DFT results

| Crystal | Space group | System | Theory | Remark | Result | measured |
|---|---|---|---|---|---|---|
| Pt₄ZrHfSc₂La₂ | C222, #21 | - | DFT (PBEsol) | - | bulk modulus 116 GPa | - |
| NiSrSO₆ | P312, #149 | biaxially strained by +1% in the (0001) plane | hybrid DFT (HSE06) | - | lattice constant a 4.724 Å; lattice constant c 5.338 Å; density 4.417 g/cm³; mean distance to the nearest neighbour 1.768 Å; shortest distance from Ni to its first shell of neighbours 1.860 Å; longest distance from Ni to its first shell of neighbours 1.860 Å | - |
| Ba₄Sb₂S | I4/mmm, #139 | - | hybrid DFT (HSE06) | - | theoretical smallest direct gap 1.368 eV; hole mass (harmonic mean over directions) 0.614 m_e | - |
| SrCaSTe | R3m, #160 | - | DFT (r2SCAN) | - | theoretical band gap 1.9 eV | - |
| Sn₂Fe₂Ca₂C | C2/m, #12 | - | DFT (PBEsol) | - | density of states within about 0.2 eV of the Fermi level 0.529 states/eV per atom | - |
| TiNbN | P4/nmm | - | DFT (PBEsol) | - | lowest optical phonon at the zone centre (negative if imaginary) 126.2 cm⁻¹ | - |
| Zn₄AuBa₅ | P4/mmm, #123 | - | DFT (PBEsol) | - | lowest optical phonon at the zone centre (negative if imaginary) 27.79 cm⁻¹ | - |
| C₅H₅Cl₃Hf | P2₁/m, #11 | pressure: 1.5 GPa | rVV10 | doubtful | hole mass (harmonic mean over directions) 2.658 m_e | - |
| MgO₄ | P2/m, #10 | - | RPA@r2SCAN | doubtful: a missing or small moment may come from starting with too little spin, or none | formation energy -0.8 eV per atom | - |
| neptunium triiodide | P6₃/m, #176 | - | HISS | - | theoretical band gap 3.3 eV | - |
| AgCuBa₄Si₆ | Fmm2, #42 | - | SevenNet-0 (machine-learned potential) | - | lowest optical phonon at the zone centre (negative if imaginary) 45.14 cm⁻¹ | - |
| Pd5Ni4 | Immm | +2% uniaxial strain along [100] | DFT (r2SCAN) | - | net magnetic moment 0.6 μB per atom | - |
| BaMgO2 | P4/mmm | - | DFT (LDA) | - | bulk modulus 101 GPa | - |
| rhenium trioxide | P6/mmm, #191 | - | DFT (r2SCAN) | without LO-TO splitting | highest zone-center phonon frequency 880 cm⁻¹ | - |
| Co₃MnLa₂P₄ | P4̄m2, #115 | - | SCAN+rVV10 | - | formation energy -0.9 eV per atom | - |
| CaY2ZrO6 | R3 | - | DFT (r2SCAN) | - | mean electron effective mass 0.76 electron masses | - |
| AgMgBa₆ | I4/mmm, #139 | - | PET-OMat-S (machine-learned potential) | without LO-TO splitting | highest zone-center phonon frequency 154 cm⁻¹ | - |
| SnCu₆ | R3̄m, #166 | biaxially strained by +2.25% in the (101̄0) plane | SOGGA | - | density of states within about 0.2 eV of the Fermi level 0.297 states/eV per atom; energy relative to the unstrained cell 3.835 meV/atom; mean in-plane stress, positive in tension 2.132 GPa | - |
| HgCs₄P₂ | R3̄m, #166 | - | DFT (LDA) | - | hole mass (harmonic mean over directions) 1.123 m_e | - |
| AuCu3-type Sn₃Gd | - | - | HSE12s | not the ground state | density of states within about 0.2 eV of the Fermi level 0.427 states/eV per atom; largest spin moment on one atom 7.133 μB | - |
| LuMg₄La₃ | P4/mmm, #123 | biaxially strained by +1.5% in the (001) plane | rev-vdW-DF2 | - | theoretical band gap 0.0 eV | - |
| Zn₅CdSe₂Te₄ | P3m1, #156 | - | PET-MAD-S 1.6 (machine-learned potential) | - | volume 28 Å³ per atom | - |
| Hg₄STe₃ | P4̄3m, #215 | biaxially strained by -1.5% in the (001) plane | Stillinger-Weber (force field) | - | volume 31 Å³ per atom | - |
| β-mercuric sulfide | - | uniaxial strain ∥ [111]: -1.2% | rSCAN | - | volume 26 Å³ per atom | unstrained HgS (F-43m): volume 25.05 Å³/atom (diffraction) |
| brownmillerite barium indate | - | uniaxial strain ∥ [010]: -2% | DFT (PBEsol) | - | mean electron effective mass 0.25 electron masses | - |
| ZrBiLaBaO₆ | R3, #146 | - | DFT (PBEsol) | - | theoretical smallest direct gap 3.594 eV | - |
| ferroelectric thiourea (CH₄N₂S) | - | - | r2SCAN+D3(BJ)-ATM+SOC | - | hole mass (harmonic mean over directions) 1.609 m_e | - |
| Al₄CuNiMo₂ | Amm2, #38 | - | PET-OMat-S (machine-learned potential) | - | volume 14 Å³ per atom | - |
| Al₄CuNi₃ | Pmmm, #47 | - | AM05 | - | formation energy -0.6 eV per atom | - |
| AgP₃O₈ | C2/m, #12 | - | TPSS | - | formation energy -1.7 eV per atom | - |
| Ba2SrRuO6 | Fm-3m | - | PBEsol+DMFT | - | largest lasting moment of a d shell in the paramagnet 1.485 μB; largest instantaneous moment of a d shell 2.128 μB; mass enhancement of the quasiparticles 2.265 | - |
| ZrAu₃NaSe₂S₂ | Cmm2, #35 | - | DFT (PBEsol) | doubtful: the gap is so narrow that the bands may be crossed or inverted | theoretical band gap 0.1 eV | - |